Simulation summary

compound	space group	case	theory	result	expt.
Bi2MgO6	P-31m	-	r²SCAN+rVV10	formation energy per atom -1.3 eV per atom	-
MnGe	P63/mmc, no. 194	-	r2SCAN meta-GGA	formation energy per atom -0.1 eV per atom	-
KAgF2	R-3m, no. 166	-	r2SCAN meta-GGA	density 4.64 g/cm^3; cohesive energy per atom 3.39 eV per atom	-
ThSb3N	P21/m	-	r²SCAN+rVV10	density 7.58 g/cm^3; ΔE vs. competing phases 63 meV per atom; cohesive energy per atom 4.74 eV per atom; Fermi-level density of states 0.19 per eV per atom	-
BaCoGa6	P4/mmm, no. 123	-	r2SCAN meta-GGA	formation energy per atom -0.3 eV per atom	-
rhombohedral KNbO3	R3m, no. 160	-	r²SCAN for the defects, against the other code's G0W0 band edges	p-type pinning energy E_pin(p) − E_VBM(G₀W₀) 1.32 eV; n-type Fermi-level limit below the G₀W₀ conduction band edge -0.68 eV	-
Mn3FeCo4Sb2	R-3m, no. 166	(11-20) surface	r2SCAN meta-GGA	surface formation energy 1.7 J/m2	-
Ca5La2O8	Immm, no. 71	-	r2SCAN meta-GGA	magnetic moment per atom 0.0 μB/atom	-
Ta2C	P63mc, no. 186	-	r2SCAN meta-GGA	formation energy per atom -0.7 eV per atom	Ta2C (P-3m1): formation enthalpy = -200 kJ/mol (give or take 0.033, derived from data at 1,740 to 1,900 K, at 298 K, from equilibrium pressures of CO)
BeGeSi2As2	Cmc21, no. 36	-	HSE06 with spin-orbit coupling	calculated band-gap energy 1.2 eV	-
Ta5C4N	R3m, no. 160	-	r2SCAN meta-GGA	formation energy per atom -0.8 eV per atom	-
HfOSe	P213, no. 198	(111) surface	r2SCAN meta-GGA	surface formation energy 0.8 J/m2	-
CdGa7Al7PbAs16	C2, no. 5	-	HSE06 hybrid DFT	calculated band-gap energy 1.2 eV	-
BaCaH4	P21/c, no. 14	-	r2SCAN meta-GGA	bulk elastic modulus 32 GPa	-
Ca6Sc2O9	P-3m1	-	r2SCAN meta-GGA	formation energy per atom -3.4 eV per atom	-
RhZnAl2	P4/mmm, no. 123	-	r2SCAN meta-GGA	magnetic moment per atom 0.0 μB/atom	-
Pb13Bi10Te15	C2/m	(100) surface	r²SCAN+rVV10	surface formation energy 0.3 J/m2	-
MgAl2GeN4	P21	-	r2SCAN meta-GGA	formation energy per atom -1.1 eV per atom	-
LiTiZn2	Fm-3m, no. 225	-	r2SCAN meta-GGA	bulk elastic modulus 76 GPa	-
MgSi24As28	C2/m	-	r²SCAN+rVV10, with faces that a learned potential relaxed and DFT didn't	formation energy of a 5 nm nanoparticle from MLIP-relaxed slabs (no DFT relaxation) 0.021 eV per atom	-
YZnC6	P6/mmm	(0001) surface	r²SCAN+D4	surface formation energy 0.2 J/m2	-
SrSn2As2	R-3m, no. 166	-	r2SCAN meta-GGA	bulk elastic modulus 44 GPa	-
Cs12Ag6Bi5AuCl36	C2/m	-	HSEsol	calculated band-gap energy 1.0 eV	-
Sr2La2O5	Cmce, no. 64	-	HSE06 hybrid DFT	calculated band-gap energy 5.0 eV	-